Simulation summary

compound	space group	system	theory	remark	result	experiment
SnTiSSe<sub>3</sub>	Cm	ε<sub>biax</sub> = +1% in the (100) plane	r²SCAN+D3(BJ)	-	lattice constant a 13.59 Å; lattice constant b 3.663 Å; lattice constant c 6.550 Å; density 5.032 g/cm³; mean distance to the nearest neighbour 2.558 Å; shortest distance from Ti to its first shell of neighbours 2.416 Å	-
LaSb<sub>2</sub>	P4/nmm	-	r²SCAN	doubtful: it relaxed to a cell whose proportions differ from the given one's by over 8%	density of states within about 0.4 eV of the Fermi level 0.747 states/eV per atom	-
AlRu<sub>7</sub>	I4/mmm	-	GGA-PBEsol	-	density 11.30 g/cm³; mean distance to the nearest neighbour 2.611 Å; lattice constant a 3.750 Å; lattice constant c 15.35 Å; mean distance from the Ru site to its 12 nearest neighbours 2.671 Å	-
ScSiSe<sub>3</sub>	P-31m	-	rVV10	-	lowest optical phonon at the zone centre (negative if imaginary) 70.86 cm⁻¹	-
C<sub>17</sub>H<sub>15</sub>NO<sub>4</sub>	P1	ε<sub>biax</sub> = +2% in the (001) plane	r²SCAN+D3(BJ)	-	mean electron effective mass 4.12 electron masses	-
Pd<sub>4</sub>W<sub>3</sub>V<sub>5</sub>	I4mm	I4mm-ordered, unlike-pair fraction 50%	AM05	doubtful: it includes the strain energy of another functional's geometry	formation energy -0.05 eV per atom	-
orthorhombic ZrPbO<sub>3</sub>	-	ε<sub>biax</sub> = +1% in the (001) plane	GGA-PBEsol	-	mean electron effective mass 0.36 electron masses	-
AlAuNb	P6<sub>3</sub>/mmc	-	PET-MAD-S 1.6 (machine-learned potential)	-	shear modulus (Hill average) 64.09 GPa; Young's modulus (Hill average) 169.1 GPa; elastic constant C11 248.2 GPa; elastic constant C12 134.1 GPa; elastic constant C13 101.4 GPa; elastic constant C33 238.6 GPa	-
alpha-quartz SiO<sub>2</sub>	-	-	MVS	-	calculated band gap 7.02 eV	band gap = 8.9 eV (hexagonal, direct)
Y2ScAlN4	Pmm2	-	r²SCAN	-	volume 12.4 Å³ per atom	-
HgPbSSe	P2/m	-	MS0	-	density of states within about 0.2 eV of the Fermi level 0.230 states/eV per atom	-
Al<sub>2</sub>AgCo	Fm-3m	-	LDA	-	density of states within about 0.2 eV of the Fermi level 0.576 states/eV per atom; mean Fermi velocity 5.238 10⁵ m/s	-
AgScSrTe<sub>3</sub>	Cmcm	-	GGA-PBEsol	-	shear modulus (Hill average) 20.13 GPa; Young's modulus (Hill average) 52.42 GPa; energy relative to the P21/m structure 27.79 meV/atom; Poisson's ratio (Hill average) 0.302; longitudinal speed of sound in a polycrystal 3.389 km/s	-
Pt2NiAgAl8	P2/m	-	MACE-MPA-0 (machine-learned potential)	-	volume 14.8 Å³ per atom	-
Cs2SnF6	Fm-3m	-	PET-MAD-S 1.6 (machine-learned potential)	-	formation energy -3.01 eV per atom	-
Mg4In3Sn	P4/mmm	-	HSE12s	-	calculated band gap 0.00 eV	-
PdS<sub>2</sub>	Pnnm	ε<sub>biax</sub> = +1.2% in the (100) plane	revTPSS	-	calculated band gap 0.00 eV	unstrained PdS2 (Pbca): band gap = 0.7 eV
Ag<sub>2</sub>Ir<sub>2</sub>Ca<sub>3</sub>SrN<sub>2</sub>	Pmna	-	HSE06	-	density of states within about 0.4 eV of the Fermi level 0.331 states/eV per atom	-
HgCaSr<sub>4</sub>	P4/mmm	-	HSEsol	-	elastic constant C33 20.95 GPa; elastic constant C44 10.36 GPa; Poisson's ratio (Hill average) 0.288; longitudinal speed of sound in a polycrystal 2.709 km/s; transverse speed of sound in a polycrystal 1.477 km/s; elastic Debye temperature 138.6 K	-
RbK2Cu3As2	R-3m	-	PET-MAD-S 1.6 (machine-learned potential)	-	volume 25.1 Å³ per atom	-
Ru<sub>5</sub>Nb<sub>3</sub>Ti<sub>2</sub>	P4/mmm	-	r²SCAN	-	lattice constant a 3.080 Å; lattice constant c 16.02 Å; density 9.613 g/cm³; mean distance to the nearest neighbour 2.685 Å	-
AlNb<sub>3</sub>Hf<sub>2</sub>N<sub>6</sub>	Amm2	-	SevenNet-0 (machine-learned potential)	-	lowest optical phonon at the zone centre (negative if imaginary) -58.86 cm⁻¹	-
CuHg2AlSe4	I-42m	-	GGA-PBEsol	-	bulk modulus 60 GPa	-
Sr8Ir4CoPt3	R3m	-	PBEsol+SOC	-	net magnetic moment 0.12 μB per atom	-